First-principles data

| compound | symmetry | system | experiment | theory | result |
|---|---|---|---|---|---|
| Cu2PbO2 | No. 15 | (001) in-plane biaxial strain of -2.25% | Cu2PbO2 (C2/c): a = 8.223, b = 8.289, c = 6.015 Å (diffraction, on the paper's own axes) | GGA-PBE | a 8.083 angstrom; b-axis lattice constant 8.254 angstrom; unit-cell edge length c 6.185 angstrom; calculated density 7.933 g/cc; avg. NN distance rNN 1.958 angstrom; shortest Cu–X distance (X in the first shell) 1.873 angstrom |
| Ti6GaSb | P-6m2 | at 7.5 GPa | - | r²SCAN | a 5.681 angstrom; unit-cell edge length c 4.609 angstrom; calculated density 6.170 g/cc; avg. NN distance rNN 2.820 angstrom |
| h-boron nitride | No. 194 | -2% uniaxial strain parallel to [11-20] | unstrained BN (graphite-like, P63/mmc): density 2.25 g/cm³ (crystal specific gravity); unstrained BN (hexagonal (h-BN), P63/mmc): a = 2.504, c = 6.666 Å | rev-vdW-DF2 | a 2.509 angstrom; unit-cell edge length c 6.558 angstrom; calculated density 2.335 g/cc; avg. NN distance rNN 1.435 angstrom; shortest B–X distance (X in the first shell) 1.435 angstrom; longest B bond length in the first coordination shell 1.449 angstrom |
| Ca2LaTaN4 | No. 119 | at p = 6 GPa | - | GGA-PBEsol | a 4.655 angstrom; unit-cell edge length c 10.01 angstrom; calculated density 6.985 g/cc; avg. NN distance rNN 2.227 angstrom; avg. NN distance at the Ca site (4 neighbors) 2.352 angstrom |
| TaNb2N3 | No. 155 | (0001) in-plane biaxial strain of -2% | - | GGA-PBEsol | a 4.975 angstrom; unit-cell edge length c 8.654 angstrom; calculated density 10.98 g/cc; avg. NN distance rNN 2.194 angstrom; shortest Nb–X distance (X in the first shell) 2.197 angstrom; longest Nb bond length in the first coordination shell 2.204 angstrom |
| zinc-blende cadmium telluride | - | +0.5% uniaxial strain parallel to [111] | unstrained CdTe (F-43m): a = 6.481 Å; unstrained CdTe (cubic, F-43m): density 5.85 g/cm³ | GGA-PBEsol | a 6.498 angstrom; calculated density 5.811 g/cc; avg. NN distance rNN 2.813 angstrom; shortest Te–X distance (X in the first shell) 2.813 angstrom; longest Te bond length in the first coordination shell 2.816 angstrom; mean ε_trans -0.148 % |
| cubic antiperovskite Na3OCl | - | - | a = 4.496 Å (diffraction) | GGA-PBEsol | a 4.482 angstrom; calculated density 2.220 g/cc; avg. NN distance rNN 2.427 angstrom; shortest O–X distance (X in the first shell) 2.241 angstrom; longest O bond length in the first coordination shell 2.241 angstrom |
| GeSe (germanium selenide) | - | sheet | - | GGA-PBEsol | a 3.943 angstrom; b-axis lattice constant 4.066 angstrom; avg. NN distance rNN 2.503 angstrom; thickness between the outermost atoms 2.645 angstrom |
| HfZr2N3 | No. 12 | - | - | r²SCAN | a 14.07 angstrom; b-axis lattice constant 3.220 angstrom; unit-cell edge length c 6.463 angstrom; calculated density 9.385 g/cc; avg. NN distance rNN 2.252 angstrom; β angle of the conventional unit cell 103.2 ° |
| W2MoO9 | No. 164 | +1.6% uniaxial strain parallel to [0001] | - | GGA-PBEsol | a 5.346 angstrom; unit-cell edge length c 6.690 angstrom; calculated density 6.094 g/cc; avg. NN distance rNN 1.902 angstrom; shortest W–X distance (X in the first shell) 1.907 angstrom; longest W bond length in the first coordination shell 1.907 angstrom |
| NaNiTaO4 | No. 95 | - | - | PBE+U | a 6.237 angstrom; unit-cell edge length c 8.810 angstrom |
| Ni5Ge3 | No. 15 | +2% uniaxial strain parallel to [001] | - | GGA-PBEsol | a 10.68 angstrom; b-axis lattice constant 6.629 angstrom; unit-cell edge length c 6.411 angstrom; calculated density 8.784 g/cc; avg. NN distance rNN 2.356 angstrom; shortest Ni–X distance (X in the first shell) 2.327 angstrom |